First-principles data

- Pb2ZrTiO6 (Pmm2), biaxial ε_∥ = +1.5%, (010) plane: revPBE calculated band gap 2.38 eV
- NbMo3Se8 (Pmm2): LDA (remark: doubtful) N(E) within ~0.4 eV of E_F 0.276 states/eV per atom
- TiPt4Al (F-43m): r²SCAN N(E) within ~0.2 eV of E_F 0.696 states/eV per atom
- V5Mn5Si6 (P31m): MACE-MPA-0 (machine-learned potential) (remark: not the ground state) bulk modulus B 157 GPa
- Mg3CdZn4O8 (Pm), uniaxially strained by -1% along [001]: r2SCANh calculated lowest direct band-gap energy E_dir 2.229 eV
- In3Al2P2Sb3 (Imm2): GGA-PBE volume 29.7 Å^3/atom
- Li2MgSi2O6 (R-3), at 12 GPa: GLLB-SC calculated band gap 10.51 eV
- cubic Na2WO4, uniaxial [111] strain of -4.5%, laterally clamped: CHGNet 0.3.0 (machine-learned potential) E_strained − E_unstrained 5.816 meV per atom, uniaxial normal stress (compression negative) -2.989 GPa
- MnPtSb (F-43m): SevenNet-0 (machine-learned potential) minimum optical phonon frequency ω_min at the Γ point (imaginary modes negative) 147.5 cm⁻¹
- KMgLuN2 (P-4m2), at 3 gigapascals: WC conduction-band effective mass 0.34 m_e
- GaAl2P3 (C222), -3% biaxial strain in (010), no Poisson relaxation: PBE0@PBE calculated band gap 2.68 eV
- cubic SrSnO3 (Pm-3m), +2% uniaxial strain along [111], other dimensions held: GGA-PBE conduction-band effective mass 0.16 m_e
- RuCo4Si10 (R-3m), uniaxially strained by -1.5% along [0001]: PET-OMat-S (machine-learned potential) volume 13.2 Å^3/atom
- Sc2O3 (R-3c): GGA-PBEsol volume 11.6 Å^3/atom; vs expt.: Sc2O3 (Ia-3): volume = 11.80 Å³/atom (diffraction)
- TaRu3O8 (Cmmm): MACE-MPA-0 (machine-learned potential) volume 11.2 Å^3/atom
- Ta2Nb3C2N3 (Amm2), biaxial ε_∥ = +1%, (001) plane: RPBE N(E) within ~0.2 eV of E_F 0.507 states/eV per atom
- ZnWO4, freestanding sheet, biaxial strain ε_∥ = +1%: HSE calculated lowest direct band-gap energy E_dir 5.170 eV
- Co5Pd3 (C2/m), uniaxially strained by -4.5% along [010]: GGA-PBEsol N(E) within ~0.2 eV of E_F 1.031 states/eV per atom, spin polarization ratio near the Fermi energy -72.61 %, largest atomic spin magnetic moment 1.846 Bohr magnetons, uniaxial normal stress (compression negative) -16.35 GPa
- SnSi2O6 (C222), -1.2% uniaxial strain along [010]: HSE06@PBE calculated lowest direct band-gap energy E_dir 5.160 eV
- AgInSn2 (P-6m2): MACE-MPA-0 (machine-learned potential) minimum optical phonon frequency ω_min at the Γ point (imaginary modes negative) 34.59 cm⁻¹
- Ni (Fm-3m): SCAN N(E) within ~0.2 eV of E_F 1.104 states/eV per atom, Fermi velocity averaged over the Fermi surface 3.852 10⁵ m/s, spin polarization ratio near the Fermi energy -75.29 %, largest atomic spin magnetic moment 0.882 Bohr magnetons; vs expt.: ordered moment = 0.6 μB (fcc, for Ni, 0 K, neutron diffraction)
- Ag2Cu3NiSn2 (R3m), at 4.5 GPa: r²SCAN N(E) within ~0.2 eV of E_F 0.300 states/eV per atom
- GeC (P63/mmc), at 2 gigapascals: rev-vdW-DF2 volume 15.2 Å^3/atom
- VC (P-6m2), -2% biaxial strain in the (0001) plane: GGA-PBEsol (remark: without LO-TO splitting) ω_max(Γ) 590 cm⁻¹
- NaSbSe2 (R-3m): SevenNet-l3i5+D3(BJ) (machine-learned potential) bulk modulus B 41 GPa
- NbWAl10 (R-3), -2% uniaxial strain along [0001]: rSCAN N(E) within ~0.4 eV of E_F 0.185 states/eV per atom
- Mn3FeSn2O8 (C2/m): r²SCAN largest atomic spin magnetic moment 4.500 Bohr magnetons
- Ca3Hf3Al2C2 (P-4m2): GGA-PBE volume 20.6 Å^3/atom
- GeSi3C3Sn (P3m1), at 1.5 gigapascals: r2SCAN+rVV10 N(E) within ~0.2 eV of E_F 0.190 states/eV per atom
- ordered AgCl0.5Br0.5 (Imma), biaxial ε_∥ = +2.4%, (001) plane: GGA-PBE volume 23.9 Å^3/atom
- ScIn2GaO6 (R3), biaxial ε_∥ = -1.2%, (0001) plane: SevenNet-l3i5 (machine-learned potential) (remark: without LO-TO splitting) ω_max(Γ) 613 cm⁻¹
- SrGe2SiS5 (Cm): HSE06@PBE calculated lowest direct band-gap energy E_dir 1.805 eV